Calculated properties

- CsCl-type YTl: DFT (PBE) density of states within about 0.2 eV of the Fermi energy 0.721 states/eV per atom, ⟨v_F⟩ 3.917 10⁵ m/s, isotropic shear modulus μ (Hill approximation) 17.91 GPa, Hill-averaged Young's modulus 48.54 GPa, elastic stiffness c11 66.05 GPa, elastic stiffness c12 50.88 GPa
- anti-NiAs-type NbN: DFT (PBEsol) (remark: without LO-TO splitting) highest-frequency Γ mode without LO–TO splitting 662 cm^-1
- ordered Zr0.5Ti0.5C [#123]: DFT (LDA) density of states within about 0.4 eV of the Fermi energy 0.165 states/eV per atom, E_mix (ref. ZrC and TiC, both Fm-3m) 104.9 meV per atom
- rock-salt CsH [Fm-3m]: DFT (PBEsol) cell volume per atom 30.7 A^3/atom [measured: volume = 32.40 Å³/atom (diffraction)]
- GaN, -2.25% equibiaxial strain in (0001): CHGNet 0.3.0+D3(BJ) (machine-learned potential) cell volume per atom 11.2 A^3/atom [measured: unstrained GaN (P63mc): volume = 11.52 Å³/atom (diffraction)]
- half-Heusler HfNiSn: DFT (PBE) cell volume per atom 19.1 A^3/atom [measured: volume = 18.76 Å³/atom (diffraction)]
- Nb3CN [R3m], on the lattice of Zr3CN: PW91 density of states within about 0.2 eV of the Fermi energy 0.710 states/eV per atom
- Sr4Te3O [#221]: DFT (LDA) formation energy from the elements -1.73 eV per atom
- ordered AlAs0.5Sb0.5 [#115], (001) in-plane biaxial strain of +2%, no out-of-plane cell relaxation: GW (G₀W₀@PBE) computed minimum vertical band gap 1.336 eV
- Pt, pressure: 10 GPa: DFT (r2SCAN) electrical resistivity at 300 K 8.4 μΩ·cm [measured: Pt (fcc, Fm-3m) at ambient pressure: resistivity = 9.8 μΩ cm (273 K)]
- hcp Hf: DFT (PBE) density of states within about 0.2 eV of the Fermi energy 0.797 states/eV per atom, ⟨v_F⟩ 3.633 10⁵ m/s, polarization-averaged intraband plasma energy 4.144 eV, bare in-plane plasma frequency ω_p,ab 4.076 eV, unscreened plasma frequency along c 4.276 eV, product of resistivity and electron mean free path, averaged over directions 13.91 10⁻¹⁶ Ω m²
- Heusler ScNi2Sn: DFT (PBEsol) elastic stiffness c44 80.74 GPa, Poisson's ratio (Hill) 0.323, longitudinal sound speed in the polycrystalline material 5.278 km s⁻¹, v_t (polycrystal) 2.698 km s⁻¹, elastic Debye temperature θ_D 367.1 K
- TaNbGe [#156]: WC density of states within about 0.2 eV of the Fermi energy 0.519 states/eV per atom, ⟨v_F⟩ 4.301 10⁵ m/s
- NaCl, -0.75% equibiaxial strain in (001): DFT (PBEsol) theoretical density 2.251 g/cm^3, mean NN distance 2.773 Å, smallest first-neighbour distance of chlorine 2.773 Å, longest Cl–neighbour distance in the first coordination sphere 2.803 Å, strain perpendicular to the (001) plane 0.310 % [measured: unstrained NaCl (rock salt, Fm-3m): density = 2.17 g/cm³]
- SiGe [P-6m2], -2.4% biaxial strain in the (10-10) plane: Tersoff (force field) cell volume per atom 20.6 A^3/atom
- Heusler TiPd2Al [Fm-3m]: DFT (PBEsol) cell volume per atom 14.7 A^3/atom